Simulation summary

r2SCAN+D3(BJ)+SOC predicts that AuMg3Zn2 (space group P4/mmm) has a volume of 16.9 Å³ per atom.
MACE-MPA-0 (machine-learned potential) predicts that LuMgOP (space group R-3m) has a bulk modulus of 98 GPa.
DFT-PBEsol gives AgBiF4 (space group I41/amd) ((001) biaxial strain, ε = +0.8%) (remark: without LO-TO splitting) a highest zone-center phonon of 408 cm⁻¹.
DD-PBE0 gives Al3N4Sc (space group Amm2) (at 2 GPa) a calculated band gap of 4.33 eV.
HSE03 predicts that AlNi4Zn3 (space group I4/mmm) has a calculated band gap of 0.00 eV.
DFT-PBEsol predicts that WMo2 (space group Fmmm) has a volume of 15.5 Å³ per atom.
DFT-PBEsol predicts that CdF6Hf (space group Fm-3m) (remark: without LO-TO splitting) has a highest zone-center phonon of 647 cm⁻¹.
r2SCAN+rVV10 predicts that MoNi (space group Pmma) has a density of states within about 0.2 eV of the Fermi level of 0.842 states/eV per atom and a mean Fermi velocity of 3.384 10⁵ m/s.
DFT (r2SCAN) predicts that Al4NPAs2 (space group Pm) (on the lattice of Ga4NPAs2) has a calculated smallest direct gap of 0.151 eV.
DFT (r2SCAN) predicts that Ag2LiSi (space group Fm-3m) has a phonon-limited resistivity at 300 K of 8.5 μΩ cm.
DFT (r2SCAN) predicts that In3AlO6 (space group P-6m2) (-0.8% uniaxial strain along [11-20]) (remark: without LO-TO splitting) has a highest zone-center phonon of 762 cm⁻¹.
In experiments on MnNi3 (Pm-3m), the volume is 11.60 Å³/atom (diffraction). r2SCAN+rVV10 gives Cu3Au-type MnNi3 a volume of 11.1 Å³ per atom.
DFT-PBEsol gives CoO12Sc6 (space group R-3) a formation energy of -2.94 eV per atom.
HISS gives Ca4MgTe5 (space group Immm) a volume of 31.3 Å³ per atom.
DFT (r2SCAN) gives Cd5Hg3S8 (space group P3m1) (-2% biaxial strain in the (0001) plane) a lowest optical phonon at the zone centre (negative if imaginary) of 15.15 cm⁻¹.
In experiments on SrTa2O6 (Pnma), the volume is 13.12 Å³/atom (diffraction). PET-OMAD-S (machine-learned potential) predicts that SrTa2O6 (strontium metatantalate) (space group P-31m) has a volume of 14.3 Å³ per atom.
PET-OMat-S (machine-learned potential) predicts that Mg3Rh4Ti (space group P4/mmm) has an elastic constant C44 of 67.50 GPa, a Poisson's ratio (Hill average) of 0.291, a longitudinal speed of sound in a polycrystal of 5.441 km/s, a transverse speed of sound in a polycrystal of 2.953 km/s and an elastic Debye temperature of 397.9 K.
SCAN predicts that C15 Cr2Nb (space group Fd-3m) (+1.2% axial strain in the [110] direction) has a density of states within about 0.2 eV of the Fermi level of 1.059 states/eV per atom.
EAM (force field) predicts that TaW5 (space group Cmmm) has a bulk modulus of 288 GPa.
DFT-PBEsol predicts that CdCu2S2Se2Si (space group Fmm2) (at 0.5 GPa) (remark: without LO-TO splitting) has a highest zone-center phonon of 461 cm⁻¹.
When unstrained Sb2Se3 (orthorhombic, Pnma) is measured, the smallest direct gap is 1.17 eV (298 K). optB88-vdW gives orthorhombic antimony selenide (space group Pnma) ((100) plane strained biaxially by -3%, remaining dimensions unchanged) a calculated smallest direct gap of 0.848 eV.
DFT-PBEsol predicts that Ag4ScY (space group Cmmm) has a volume of 19.3 Å³ per atom.
DFT (r2SCAN) predicts that AsCuTe (space group Pnma) has a density of states within about 0.4 eV of the Fermi level of 0.187 states/eV per atom.
HISS predicts that C2Sc3 (space group R-3m) has a calculated band gap of 0.00 eV.
DFT-PBEsol gives GaIn3S3Se3 (space group R3) ((0001) plane strained biaxially by -3%, remaining dimensions unchanged) a calculated band gap of 0.00 eV.
vdW-DF predicts that Ag2Al2Cu3 (space group C2/m) has a volume of 15.4 Å³ per atom.
MACE-MPA-0 (machine-learned potential) gives GaNZr2 (space group R3m) a volume of 16.2 Å³ per atom.
hybrid DFT (HSE06) gives AgAu2CuSc2 (space group I4/mmm) (remark: without LO-TO splitting) a highest zone-center phonon of 246 cm⁻¹.
MACE-MPA-0 (machine-learned potential) predicts that Mo8NbTaW2 (space group P-1) ((100) biaxial strain, ε = +2.4%) has a volume of 16.5 Å³ per atom.
PBEsol+DMFT gives CoCN2 (cobalt carbodiimide) (space group P63/mmc) ((0001) biaxial strain, ε = -3%) a largest lasting moment of a d shell in the paramagnet of 0.308 μB, a largest instantaneous moment of a d shell of 1.335 μB and a mass enhancement of the quasiparticles of 1.620.
PET-OMat-S (machine-learned potential) gives Au4PdSr (space group P-6m2) a shear modulus (Hill average) of 31.72 GPa, a Young's modulus (Hill average) of 85.59 GPa, an elastic constant C11 of 129.3 GPa, an elastic constant C12 of 68.25 GPa, an elastic constant C13 of 74.05 GPa and an elastic constant C33 of 167.7 GPa.
r2SCAN+rVV10+SOC gives CsCdP (space group P63/mmc) an electron effective mass of 0.09 electron masses.